DFT results

compound & symmetry & method & calculated band gap [eV] & measured \\
\hline
Ta4Li4O9 & #162 & HSE06 & 1.25 & - \\
WCo2N3 & #8 & r²SCAN & 0.00 & - \\
SrO2 (strontium peroxide) & #15 & HSE06 & 5.12 & - \\
Ag2MgSnS4 & I-4 & HSE06 & 1.93 & - \\
Be4CuBTe6 & #21 & HSE06 with spin-orbit coupling & 1.78 & - \\
alpha-mercuric iodide & - & DD-r2SCANH with spin-orbit coupling & 2.14 & band gap 2.13 eV \\
CuBiO2 & #11 & HSE06 & 2.10 & - \\
Ta2AlO6 & #136 & HSE06 & 1.47 & - \\
N3H12NaSn4F12 & #1 & HSEsol & 4.71 & - \\
Sn4Ba9O17 & #82 & HSE06 & 3.93 & - \\
InZnGeAs3 & #8 & r2SCAN+rVV10 & 0.00 & - \\
AlRu6Ti3Si2 & #12 & r²SCAN & 0.00 & - \\
LiBeAl3Si33C36 & Cm & r2SCANh & 3.05 & - \\
tetragonal lanthanum oxyfluoride & #129 & HSE06 & 6.36 & - \\
Li6Ag4Cd2In7AsSe4S16 & I-4 & DD-r2SCANH with spin-orbit coupling & 1.10 & - \\
PdZn6O8 & #225 & HSE06 & 3.00 & - \\
Cs2Cu2SnO4 & C2/c & HSE06 & 3.13 & - \\
Ti3N4 & R-3m & r²SCAN & 1.00 & Ti3N4 (phase not stated): optical gap 0.93 eV \\
MgLi2O2 & #164 & DD-r2SCANH & 8.93 & - \\
TaLaBa2O6 & #14 & HSE06 & 5.11 & - \\
Sn2ClF5 & #1 & r2SCAN+rVV10 & 3.78 & - \\
W7TiCa23PoO48 & #2 & r2SCANh & 1.89 & - \\
AsN & P63mc & HSE06 & 2.22 & - \\
Bi2VSbO6(SeO4)2 & P-31c & HSE06 & 1.84 & - \\
B2AsP & Pmc21 & HSE06 & 1.49 & - \\
Sc16PoTe8S15 & #35 & HSEsol & 1.40 & - \\
CdCa3O4 & #12 & HSE06 & 4.27 & - \\
NbTi7InSi15O48 & #1 & r2SCANh & 4.55 & - \\
ThAlY2N4H & #140 & r²SCAN & 2.41 & - \\
Sn2Cu3Ir2Hf4ScGe3 & #5 & HSE06 & 0.31 & - \\
Zn11PdTe8Se4 & P1 & HSE06 & 0.25 & - \\
ZnO (zinc oxide) & #148 & HSE06 & 2.58 & ZnO (wurtzite, P63mc): band gap 3.37 eV (bulk) \\